Benchmark for tetragonal TaRu

Lattice constant c
- calculated, r2SCAN: 3.391 Å
- calculated, PBE: 3.425 Å
- calculated, PBEsol: 3.39 Å
- experiment: 3.37 Å (diffraction)
- experiment: 3.206 Å (diffraction)
- experiment: 3.389 Å (diffraction)

Volume
- calculated, r2SCAN: 15.72 Å³/atom
- calculated, SCAN: 15.48 Å³/atom
- calculated, LAK: 16.38 Å³/atom
- calculated, RPBE: 16.26 Å³/atom
- calculated, PBEsol: 15.49 Å³/atom
- calculated, PBE: 15.99 Å³/atom
- calculated, optPBE-vdW: 16.09 Å³/atom
- calculated, LDA: 15.14 Å³/atom
- calculated, revTPSS: 15.56 Å³/atom
- calculated, TM: 15.68 Å³/atom
- calculated, BLYP: 16.63 Å³/atom
- calculated, PET-OMat-S (machine-learned potential): 15.99 Å³/atom
- calculated, PW91: 16.06 Å³/atom
- calculated, SG4: 15.52 Å³/atom
- experiment: 15.96 Å³/atom (diffraction)